NaLaSe2 (R-3m), neutral La vacancy, La-rich
functional: r2SCAN+rVV10
formation energy: 9.05 eV

Ti2SiC MAX phase, chlorine interstitial
functional: DFT (r2SCAN)
change in cell volume induced by one extra chlorine atom: 21.1 Å3
Cl-induced change in net cell magnetic moment (one atom added): 0.00 Bohr magnetons

Sn4Ag2Pd (No. 12)
functional: r2SCAN+rVV10
bulk modulus B0: 74 GPa

V16Se15I (No. 8)
functional: DFT (r2SCAN)
bulk modulus B0: 81 GPa

CuBe (Pm-3m), (100) surface
functional: DFT (r2SCAN)
surface energy γ: 2.08 J/m2

Ti2MgN3 (010) surface (No. 62)
functional: RPBE
remark: on (010), O next to Ti, H to N and Ti
RPBE energy barrier for H2O dissociation from the molecularly adsorbed state: 0.20 eV
H2O dissociation TS energy (RPBE): -0.12 eV

scandium monotelluride (No. 225)
functional: DFT (r2SCAN)
volume: 25.5 Å³/atom
measured: ScTe (P63/mmc): volume 24.71 Å³/atom (293 K, diffraction)

beta-strontium orthosilicate (No. 14), neutral vacancy on the oxygen sublattice, O-rich growth conditions
functional: DFT (r2SCAN)
formation energy: 6.06 eV

HoPtGe (Pnma)
functional: DFT (r2SCAN)
volume: 19.1 Å³/atom

aluminum tantalate (No. 65)
functional: DFT (r2SCAN)
shear modulus G: 134 GPa
modulus of elasticity: 338 GPa

MnCs4F6 (No. 167)
functional: r2SCAN+U
shear modulus G: 12 GPa
modulus of elasticity: 32 GPa

PrRbTe4 (No. 125)
functional: DFT (r2SCAN)
formation energy E_f of the most favorable swap defect between two different elements: 2.46 eV